Calculated properties

## orthorhombic ordered PbZr₀.₅Ti₀.₅O₃ (No. 25), (001) in-plane biaxial strain of +1.5%
PBEsol results
a-axis lattice constant: 4.072 Å
b-axis length: 8.060 Å
length of lattice vector c: 4.159 Å
mass density: 7.903 g/cm3

## trigonal Ag₆Au₅In₃ (No. 156)
PBEsol results
a-axis lattice constant: 2.990 Å
length of lattice vector c: 32.52 Å
mass density: 13.03 g/cm3
average nearest-neighbour interatomic distance: 2.876 Å
d_min(Ag–first shell): 2.840 Å
d_max from Ag to its first coordination shell: 2.990 Å

## monoclinic ordered W₀.₈Mo₀.₂ (No. 12), (100) in-plane biaxial strain of +2.4%
PBEsol results
a-axis lattice constant: 12.75 Å
b-axis length: 4.556 Å
length of lattice vector c: 2.802 Å
mass density: 17.14 g/cm3
average nearest-neighbour interatomic distance: 2.687 Å
d_min(Mo–first shell): 2.686 Å

## trigonal MoSSe (No. 156)
PBE+D3(BJ) results
a-axis lattice constant: 3.211 Å
length of lattice vector c: 24.79 Å
mass density: 6.210 g/cm3
average nearest-neighbour interatomic distance: 2.454 Å
measured: MoSSe (P3m1): a = 3.25 Å (film, 1 layer, 13 K, STM height profile)

## VWO5 (I4mm)
r²SCAN results
a-axis lattice constant: 5.095 Å
length of lattice vector c: 8.926 Å
mass density: 4.512 g/cm3
average nearest-neighbour interatomic distance: 1.817 Å
d_min(W–first shell): 1.817 Å
d_max from W to its first coordination shell: 1.873 Å

## trigonal CdGe₂I₆ (No. 164), (0001) in-plane biaxial strain of +3%
rev-vdW-DF2 results
a-axis lattice constant: 4.372 Å
length of lattice vector c: 20.26 Å
mass density: 5.047 g/cm3
average nearest-neighbour interatomic distance: 3.044 Å
d_min(Ge–first shell): 3.046 Å
d_max from Ge to its first coordination shell: 3.048 Å

## monoclinic NbW₆ (No. 12)
PBE results
a-axis lattice constant: 18.41 Å
b-axis length: 4.522 Å
length of lattice vector c: 2.767 Å
mass density: 17.33 g/cm3
average nearest-neighbour interatomic distance: 2.748 Å
conventional-cell β: 95.77 degrees

## rhombohedral Co₂Cr₃MnO₈ (No. 166)
PBE+U results
a-axis lattice constant: 5.998 Å
length of lattice vector c: 14.70 Å